Simulation summary

Q: What does HSE06 give for indium oxide (C2/m) (remark: without LO-TO splitting)?
A: The highest zone-center phonon frequency is 648 cm-1.
Experimentally, In2O3 (cubic bixbyite, Ia-3) has a highest zone-centre phonon of 628 cm⁻¹ (powder, 300 K, Raman scattering).

Q: What does PBEsol give for Ge4Si3C (Pm) ((100) biaxial strain, ε_∥ = -3.6%, ε_⊥ = 0) (remark: without LO-TO splitting)?
A: The highest zone-center phonon frequency is 626 cm-1.

Q: What does PET-OMat-S (machine-learned potential) give for Ti4MoAl3 (I4/mmm) (remark: without LO-TO splitting)?
A: The highest zone-center phonon frequency is 335 cm-1.

Task: estimate the PBEsol result for Ni5ZnAl2 (Cmmm) (remark: without LO-TO splitting).
Answer: highest zone-center phonon frequency 339 cm-1

Q: What does SevenNet-l3i5+D3(BJ) (machine-learned potential) give for BiRhI6 (C2) (-0.75% [100] uniaxial strain) (remark: without LO-TO splitting)?
A: The highest zone-center phonon frequency is 164 cm-1.

Task: estimate the HSE06 result for EuLaPd2Sb2 (P-3m1) (remark: without LO-TO splitting).
Answer: highest zone-center phonon frequency 195 cm-1

Task: estimate the LDA result for Ag3Ge (Pm-3m) (remark: without LO-TO splitting).
Answer: highest zone-center phonon frequency 169 cm-1

Q: What does r2SCAN give for In7PAs6 (R3m) (uniaxial strain ∥ [11-20]: +2%, transverse dimensions constant) (remark: without LO-TO splitting)?
A: The highest zone-center phonon frequency is 310 cm-1.

Task: estimate the PET-OMat-S (machine-learned potential) result for W2IrPt (Pmm2) (remark: without LO-TO splitting).
Answer: highest zone-center phonon frequency 184 cm-1

Task: estimate the r2SCAN result for chalcopyrite silver indium sulfide (under +1.5% shear between [100] and [001]) (remark: without LO-TO splitting).
Answer: highest zone-center phonon frequency 324 cm-1

Q: What does PBEsol give for Sr6SnO8 (Fm-3m) (remark: without LO-TO splitting)?
A: The highest zone-center phonon frequency is 487 cm-1.

Q: What does r2SCAN give for Ra2SrCaBr8 (C2/m) (+1% [010] uniaxial strain) (remark: without LO-TO splitting)?
A: The highest zone-center phonon frequency is 156 cm-1.